Simulation summary

1. β1-trinickel silicide: DFT (PBEsol) (remark: doubtful) DOS within ~0.2 eV of EF 0.448 states/eV per atom
2. Fe2CoNi in P4/mmm, No. 123: LAK magnetic moment per atom 2.15 Bohr magnetons per atom
3. CoAl5 in R-3c: PET-OMat-S (machine-learned potential) softest optical mode frequency at q = 0 (negative if unstable) -32.03 cm-1
4. ferrite (iron), under an applied pressure of 4 GPa: RPBE magnetic moment per atom 2.22 Bohr magnetons per atom [experiment: Fe (Im-3m) at ambient pressure: saturation moment per atom = 2.221 μB (0 K)]
5. gallium nitride: DFT (PBE) V/N 11.9 Å³ per atom [experiment: volume = 11.52 Å³/atom (diffraction)]
6. TiVMoSi6 in P2, No. 3: r2SCAN meta-GGA V/N 13.3 Å³ per atom
7. tetragonal spinel ZnV2O4, +1.2% strain applied along the [110] axis: DFT-LDA DOS within ~0.4 eV of EF 0.686 states/eV per atom, maximum spin magnetic moment on a single atom 1.459 Bohr magnetons [experiment: unstrained ZnV2O4 (I41/amd): ordered moment = 0.65 μB (for V, 1.8 K, neutron powder diffraction)]
8. Ta2NbVC3 in R3m, at 10 GPa: MACE-MPA-0 (machine-learned potential) V/N 11.4 Å³ per atom
9. Tl2Co2O3 in P43212, No. 96: PBE+U V/N 16.0 Å³ per atom
10. B2 MgAg in Pm-3m, +1.5% biaxial strain in the (111) plane, other dimensions held: SevenNet-0 (machine-learned potential) E_strained − E_unstrained 3.383 meV/atom, mean biaxial stress (tension positive) 1.862 GPa
11. TaNbAsP in Pmm2, No. 25, -1.5% (001) biaxial strain: r2SCAN meta-GGA longest As bond length in the first coordination shell 2.609 angstrom, relative change in the (001) interplanar spacing 1.450 %
12. Sc3SnC in Pm-3m: DFT (PBEsol) DOS within ~0.2 eV of EF 0.485 states/eV per atom
13. HfSSe in R3m, +2.4% uniaxial strain along [1-100]: PBE+D3(BJ) calculated bandgap energy 0.00 eV
14. SC16 gallium arsenide in Pa-3, No. 205, under an applied pressure of 1 GPa: GFN1-xTB (tight binding) softest optical mode frequency at q = 0 (negative if unstable) 53.63 cm-1
15. Zr2TiSnS8 in P2/m: PBE+D3(BJ) shortest Ti–neighbor distance in the first coordination shell 2.454 angstrom, longest Ti bond length in the first coordination shell 2.470 angstrom
16. beta-Fe2PO5, +0.8% strain applied along the [001] axis: DFT (PBEsol) DOS within ~0.4 eV of EF 0.515 states/eV per atom, maximum spin magnetic moment on a single atom 3.545 Bohr magnetons, E_strained − E_unstrained 0.250 meV/atom, uniaxial stress σ (positive in tension) 1.090 GPa [experiment: unstrained Fe2PO5 (Pnma): ordered moment = 4.22 μB (for Fe, the larger of two iron sites, at 12.1 K)]